* FeO₂Rb (P4₂/ncm, no. 138): r2SCAN+U cell volume per atom 19 Å³/atom [experimental value: FeO2Rb (Pbca): volume = 16.86 Å³/atom (298 K, diffraction)]
* ZrWO5 (P4/nmm): r2SCAN+rVV10 cell volume per atom 14 Å³/atom
* GeSe₆Y₂Zr (P1̄, no. 2): r2SCAN+rVV10 cell volume per atom 24 Å³/atom
* Ga₂N₃Re (Pmc2₁, no. 26): r2SCAN cell volume per atom 11 Å³/atom
* Cu₃O₃Y (P2/c, no. 13): HSE06 cell volume per atom 14 Å³/atom
* Co₃O₅Te (I4/mmm, no. 139): r2SCAN+U+rVV10 cell volume per atom 11 Å³/atom
* (NH4)2Rb3Al4TaF22 (P1): HSE06 cell volume per atom 13 Å³/atom
* La₂O₇Si₂ (C2/m, no. 12): r2SCAN cell volume per atom 13 Å³/atom [experimental value: La2O7Si2 (P-1): volume = 13.17 Å³/atom (diffraction)]
* InAlTeSe (R3m): optB86b-vdW cell volume per atom 30 Å³/atom
* LiSc2TaN4 (Pbca): r2SCAN cell volume per atom 11 Å³/atom
* IrNbO₇Ta (Cm, no. 8): r2SCAN+rVV10 cell volume per atom 14 Å³/atom
* Ni₂Pt₃ (I4/mmm, no. 139): r2SCAN cell volume per atom 14 Å³/atom
* GeSiO4 (I-4): r2SCAN cell volume per atom 15 Å³/atom
* Cr₃O₆W (R3̄, no. 148): r2SCAN+U cell volume per atom 11 Å³/atom
* Lu₄O₅ (C2, no. 5): r2SCAN cell volume per atom 15 Å³/atom
* I₂ORu (Immm, no. 71): r2SCAN+rVV10 cell volume per atom 24 Å³/atom